Crystal  Space group  System  experiment  Method  Remark  Result
CaCu<sub>2</sub>GeS<sub>4</sub>  I-42m  -  -  PBEsol+D3  -  average electron effective mass 0.22 m_0
scandium orthoniobate (ScNbO<sub>4</sub>)  C2/m  under biaxial strain of +1.6% in the (001) plane  ScNbO4 (P2/c): optical gap = 4.8 eV (from a fit with excitons, not a Tauc plot, at room temperature, by diffuse reflectance, on a powder)  r2SCAN  -  calculated VBM–CBM gap 3.66 eV
KGaO2  P-3m1  -  -  PBEsol+D3  -  calculated direct gap E<sub>g</sub>,dir 3.701 eV
Pt<sub>2</sub>Sn<sub>3</sub>S<sub>8</sub>Se<sub>2</sub>  P3m1  uniaxial [11-20] strain of -1%  -  rVV10  -  cell volume per atom 22.3 Å³/atom
CaSnN2O8  C2/m, no. 12  -  -  PBEsol+D3(BJ)  -  calculated direct gap E<sub>g</sub>,dir 2.836 eV
SnSi<sub>2</sub>  Imm2  -  -  PBEsol  -  cell volume per atom 24.4 Å³/atom
calcium silicon nitride (CaSiN<sub>2</sub>)  I-42d  -  -  PBEsol  -  elastic Debye temperature θ<sub>D</sub> 698.2 K
Ta<sub>2</sub>HfO<sub>4</sub>  I4<sub>1</sub>/amd  -  -  HSE06  doubtful  mean density of states in a window of roughly ±0.4 eV centred on E<sub>F</sub> 0.235 states/eV per atom